Simulation summary

At the HSE level, molybdenum phosphide in P63/mmc (remark: without LO-TO splitting) shows a maximum zone-center phonon frequency (no LO-TO splitting) of 466 cm⁻¹. In experiments on MoP (P-6m2), the highest zone-centre phonon is 409 cm⁻¹ (single crystal, Raman at room temperature).
At the rVV10 level, CH4 in C2/c (at 8 GPa) (remark: without LO-TO splitting) shows a maximum zone-center phonon frequency (no LO-TO splitting) of 3169 cm⁻¹.